TM run on NbWS3Se (Pm), sheet, 2 layers (remark: doubtful) finished: E_vac − EF = 5.64 eV
GGA-PBEsol run on NiLa5Te2 (Pbam) finished: theoretical energy band gap = 0.00 eV
MACE-MPA-0+D3(BJ) (machine-learned potential) run on ordered GaTe0.25S0.75 (P3m1), Te_{S}[0] defect (site 1 of 3), 32-atom cell, from the pure elements finished: ΔEf = 0.96 eV
GGA-PBEsol run on LiO3 (Imm2), (010) surface, 12.4 Å film finished: mean density of states in a window of roughly ±0.2 eV centred on EF = 0.192 states/eV per atom
HSE run on WTiSi (Pnma), Si_{W}[0] defect, 24-atom cell finished: mean density of states in a window of roughly ±0.4 eV centred on EF = 0.341 states/eV per atom
HSE run on In5AlZr12N6 (P-62m) (remark: doubtful: it includes the strain energy of another functional's geometry) finished: formation energy from the elements = -1.22 eV atom⁻¹
HSE run on AlGaPAs (Pmm2) finished: theoretical widest DOS gap near the Fermi level EF = 1.909 eV, theoretical HOMO-LUMO gap = 1.909 eV
r²SCAN run on Mg2FeGa3 (P63/mmc) (remark: doubtful) finished: cell volume per atom = 16.3 Å3/atom
GGA-PBEsol run on CuZnAs (F-43m), (110) surface, 10.1 Å film finished: mean density of states in a window of roughly ±0.2 eV centred on EF = 0.261 states/eV per atom
GAM run on FePt2Cu (Pmmm), Ru substituting for Fe, 1 in 8 finished: mean density of states in a window of roughly ±0.4 eV centred on EF = 0.805 states/eV per atom, spin polarisation near the Fermi level = -2.78 %, net spin magnetisation per cell = 1.577 μB, maximum local spin moment = 3.347 μB
r²SCAN run on Co5NiAl2 (Amm2) finished: mean density of states in a window of roughly ±0.4 eV centred on EF = 0.909 states/eV per atom, spin polarisation near the Fermi level = -64.56 %, maximum local spin moment = 1.647 μB
r2SCAN-L run on vanadium monoboride (Pnma), N_{i}[0] defect, 32-atom cell finished: mean density of states in a window of roughly ±0.4 eV centred on EF = 0.357 states/eV per atom
HSE12 run on Ruddlesden-Popper barium orthostannate (100) surface (I4/mmm), 4.2 Å film finished: electron affinity (EA) = 1.35 eV
SevenNet-0 (machine-learned potential) run on Ga6SbAs5 (P31m), Vac_{As}[0] defect (site 1 of 2), 36-atom cell, from the pure elements finished: ΔEf = 2.32 eV
LDA run on Cu2Ni7 (11-20) surface (P-31m), 6.4 Å film finished: mean density of states in a window of roughly ±0.2 eV centred on EF = 1.645 states/eV per atom, spin polarisation near the Fermi level = -72.70 %, maximum local spin moment = 0.671 μB
r2SCAN+D3(BJ)-ATM run on Rh2Sb (100) surface (Pnma), 5.7 Å film finished: surface energy σ = 1.15 J/m²
PET-OMat-S (machine-learned potential) run on V2Hf3Se9Te (P3m1), Bi_{V} defect (next to 6 Se), 1 in 6 (remark: doubtful: it includes the strain energy of another functional's geometry) finished: substitution energy E_sub = 1.12 eV
GGA-PBEsol run on Ga2AuBa, film with its surfaces parallel to the (11-20) planes, about 9 Å thick (on the ordered crystal's own axes), with Al for the outermost Ga finished: E_vac − EF = 3.35 eV
r²SCAN run on W8Nb (100) surface (I4/mmm), 14.3 Å film finished: E_vac − EF = 4.35 eV
r²SCAN run on MgBaS2 (001) surface (Pnma), 6.9 Å film finished: electron affinity (EA) = 3.35 eV
MVS run on PbK2SSe (010) surface (P2_1/m), 6.5 Å film finished: theoretical minimum direct band gap = 3.065 eV
HSE run on tetragonal yttrium dicarbide (I4/mmm), Se_{C} defect, 1 in 16 finished: mean density of states in a window of roughly ±0.4 eV centred on EF = 0.196 states/eV per atom
LDA run on HfTiV2Ge2 (I4mm), Ta substituting for V, 1 in 10 finished: mean density of states in a window of roughly ±0.4 eV centred on EF = 0.632 states/eV per atom
GGA-PBEsol run on GaIn2N3 (R3), Vac_{Ga}[0] defect (site 1 of 2), 24-atom cell finished: net spin magnetisation per cell = 2.996 μB, maximum local spin moment = 0.581 μB
rev-vdW-DF2 run on InGaO3 (Cmc21) finished: cell volume per atom = 12.7 Å3/atom; vs experimental value: InGaO3 (P63/mmc): volume = 11.42 Å³/atom (diffraction)
r²SCAN run on Ba2CoAgN (P4/mmm) finished: mean density of states in a window of roughly ±0.4 eV centred on EF = 0.468 states/eV per atom
TASK run on VHfO4 (100) surface (C2/m), 12.1 Å film finished: net magnetization = 0.17 μB/atom
HSEsol run on Mo3Ti (010) surface (Cmmm), 6.7 Å film finished: theoretical energy band gap = 0.00 eV
HSE run on β-molybdenum digermanide, vanadium substitutional on molybdenum, 1 in 9 finished: mean density of states in a window of roughly ±0.4 eV centred on EF = 0.198 states/eV per atom
SG4 run on Bi2SnZn (110) surface (I-42d), 9.1 Å film finished: mean density of states in a window of roughly ±0.2 eV centred on EF = 0.108 states/eV per atom
PBEsol+DMFT run on Ta2V2C3 (C2/m) finished: max. long-lived d moment (PM state) = 0.155 μB, largest equal-time local magnetic moment of any d shell = 1.762 μB, quasiparticle mass renormalisation = 1.160
LDA run on PtRhW (110) surface (I4mm), 3.9 Å film (remark: doubtful: it includes the strain energy of another functional's geometry) finished: surface energy σ = 3.24 J/m²